Computed values

crystal & symmetry & system & method & remark & result & experimental value \\
\hline
TaSiC$_2$ & #115 & - & DFT-PBE & - & lattice constant a 3.233 Å; lattice constant c 4.788 Å & - \\
Al$_6$Cu$_2$NiCo & #156 & cadmium atom occupying a copper lattice site (next to 8 Al and 3 Co), on 1 of 6 sublattice sites & r²SCAN+SOC & doubtful: it includes the strain energy of another functional's geometry & substitution energy 1.49 eV & - \\
WTaS$_2$Se$_2$ & #156 & nitrogen atom occupying a sulfur lattice site (next to 3 Ta), on 1 of 8 sublattice sites & MACE-MPA-0 (machine-learned potential) & doubtful: it includes the strain energy of another functional's geometry & substitution energy 0.66 eV & - \\
Ga$_3$P$_2$Sb & #119 & neutral antimony on the phosphorus site, 30-site supercell & HSE06@PBE & - & calculated widest gap near the Fermi level 1.217 eV; calculated gap between filled and empty levels 1.217 eV & Ga3P2Sb (alloy, F-43m): band gap 1.7 eV (film, spectroscopic ellipsometry) \\
SnPbSSe(11$\bar{2}$0) surface & #160 & slab thickness = 8.5 Å & PET-OMAD-S (machine-learned potential) & - & surface energy 0.30 J/m2 & - \\
PtGeO$_3$ & #9 & - & RPBE & doubtful: it includes the strain energy of another functional's geometry & energy of formation -0.56 eV/atom & - \\
AuScGe(11$\bar{2}$0) surface & #186 & slab thickness = 6.5 Å & DFT-PBEsol & doubtful: it includes the strain energy of another functional's geometry & surface energy 1.52 J/m2 & - \\
Al$_2$GaInS$_6$(010) surface & #8 & slab thickness = 3.7 Å & PET-OMat-S+D3(BJ) (machine-learned potential) & - & surface energy 0.58 J/m2 & - \\
Al$_2$GeSiO$_7$(010) surface & #8 & slab thickness = 7.8 Å & HSE06@PBE & - & ionization energy 8.77 eV & - \\
WTiGe$_2$Si$_2$ & #5 & - & DFT-r2SCAN & - & calculated band gap 0.00 eV & - \\
silicon-II & - & - & PET-OMAD-S (machine-learned potential) & - & volume 15.0 Å³/atom & Si (Fd-3m): volume 20.02 Å³/atom (298 K, diffraction) \\
NiPtCo$_2$Fe$_2$(110) surface & #123 & slab thickness = 6.1 Å & EAM (force field) & - & surface energy 2.06 J/m2 & - \\
Ga$_6$P$_5$As & #156 & - & DFT-r2SCAN & - & energy of formation -0.50 eV/atom & - \\
B20 NiSi & P213 & - & DFT (LDA) & - & density of states within about 0.2 eV of the Fermi level 0.329 states/eV per atom & - \\
iron palladium (FePd) & #194 & neutral iron vacancy, Fe-rich environment, 36 atoms per supercell & PET-OMat-S (machine-learned potential) & - & defect formation energy 1.18 eV & - \\
In$_3$La(111) surface & #221 & slab thickness = 5.4 Å & DFT (LDA) & - & work function 3.65 eV & - \\
AlScYN$_3$ & #156 & neutral nitrogen vacancy (next to 3 Sc and 3 Y), 24-site supercell & DFT-HSE06 & doubtful & calculated widest gap near the Fermi level 0.589 eV; net spin moment of the cell 0.011 μB; largest spin moment on one atom 0.005 μB & - \\
InAl2P3 & - & (010) film, about 12 Å thick ({110} on the underlying cubic axes), with As for the outermost P & DFT-PBE & - & electron affinity 4.26 eV & - \\
Ba2LaNbO6 & C2/m & (010) surface, 6.1 Å film & DFT-PBEsol & - & mean distance to the nearest neighbour 2.131 Å; distance between the film's outermost nuclei 4.905 Å; shortest distance between two atoms 1.837 Å & - \\
LiCuClBr & P3m1 & - & DFT-r2SCAN & - & energy of formation -1.19 eV/atom & - \\
InScYN$_3$ & #156 & gallium atom occupying an indium lattice site, on 1 of 4 sublattice sites & DFT-PBEsol & - & substitution energy -0.15 eV & - \\
MoTaSe$_3$Te & #156 & antimony atom occupying a selenium lattice site (site 2 of 3), 16.7% Sb doping & rev-vdW-DF2 & - & density of states within about 0.4 eV of the Fermi level 0.392 states/eV per atom & - \\
ordered Mg$_{0.2}$Zn$_{0.8}$O & #160 & neutral zinc vacancy (site 2 of 4), 30-atom cell, μ$_i$ = μ$_i$(pure element) & DFT (LDA) & doubtful: it includes the strain energy of another functional's geometry & defect formation energy 6.51 eV & - \\
W2MoSi6 & C222 & neutral W vacancy, 36-atom cell, from the pure elements & DFT-PBEsol & - & defect formation energy 2.45 eV & - \\
Cd$_4$As$_2$S(11$\bar{2}$0) surface & #156 & slab thickness = 6.7 Å & DFT-PBEsol & - & electron affinity 4.17 eV & - \\
InNaTe$_2$(101) surface & #140 & slab thickness = 5.4 Å & PET-OMat-S (machine-learned potential) & - & surface energy 0.12 J/m2 & - \\
palladium monosilicide (PdSi) & #198 & (001) surface, slab thickness = 4.9 Å & DFT-PBE & - & surface energy 0.58 J/m2 & - \\
Ge4TeS3 & - & sheet & DFT-PBEsol & - & electron affinity 3.42 eV & - \\
Mo$_2$WS$_3$Se$_3$ & #8 & - & rev-vdW-DF2 & - & calculated band gap 0.74 eV & - \\
ordered Ge$_{2.5}$Si$_{0.5}$N$_4$ & #6 & selenium atom occupying a nitrogen lattice site (site 2 of 8), on 1 of 16 sublattice sites & DFT-PBE & doubtful: it includes the strain energy of another functional's geometry & substitution energy 2.83 eV & - \\
zinc-blende BP & F-43m & (110) surface, 19.2 Å film & DFT-PBE & - & electron affinity 5.12 eV & - \\
geversite (platinum diantimonide) & - & lead atom occupying an antimony lattice site, 12.5% Pb doping & DFT (LDA) & - & density of states within about 0.4 eV of the Fermi level 0.376 states/eV per atom & - \\